Simulation summary

Q: What does PBE give for orthorhombic BiTaO2Se2 [Cmmm]?
A: The mean atomic volume is 20.5 Å³ per atom.

Task: estimate the PBEsol result for epsilon-Ag3Sn ((001)-plane biaxial strain: +1.2%).
Answer: mean atomic volume 18.3 Å³ per atom
When unstrained Ag3Sn (Pmmn) is measured, the volume is 18.49 Å³/atom (diffraction).